When BaIn2Se4 (Cccm) is calculated with r²SCAN, the atomic volume is 32.1 Å³ per atom. We ran r²SCAN on InTa3N6 (C2/m) and found that its atomic volume is 13.4 Å³ per atom. When orthorhombic V6Fe12Ga5Ge (#47) is calculated with r²SCAN, the atomic volume is 12.1 Å³ per atom. We ran r²SCAN on RuReO4 (Pnc2) and found that its atomic volume is 10.3 Å³ per atom. When hexagonal Ta2N (#162) is calculated with r²SCAN, the atomic volume is 13.3 Å³ per atom. When Ca3CSe (Pnma) is calculated with r²SCAN, the atomic volume is 23.8 Å³ per atom. We ran r²SCAN on BaLaNbO5 (P-1) and found that its atomic volume is 14.9 Å³ per atom. We ran r²SCAN on tetragonal Mn2CoGeN (#123) and found that its atomic volume is 12.1 Å³ per atom. We ran r²SCAN on Mn2HfAl (Fm-3m) and found that its atomic volume is 15.5 Å³ per atom. We ran r²SCAN on trigonal La2MoO6 (#165) and found that its atomic volume is 12.4 Å³ per atom. Experimentally, La2MoO6 (I-42m) has a volume of 14.85 Å³/atom (diffraction). We ran r²SCAN on hexagonal BaBi (#189) and found that its atomic volume is 45.8 Å³ per atom. We ran r2SCAN+rVV10 on tetragonal Na4CdO3 (#119) and found that its atomic volume is 14.4 Å³ per atom. We ran r²SCAN on PtAlNbO6 (P312) and found that its atomic volume is 10.3 Å³ per atom. We ran r2SCAN+rVV10 on Sr2SnGe (Amm2) and found that its atomic volume is 31.4 Å³ per atom. We ran r²SCAN on ThZr3Ir4 (Pmm2) and found that its atomic volume is 19.8 Å³ per atom. When tetragonal Lu2ZrO5 (#119) is calculated with r²SCAN, the atomic volume is 13.1 Å³ per atom.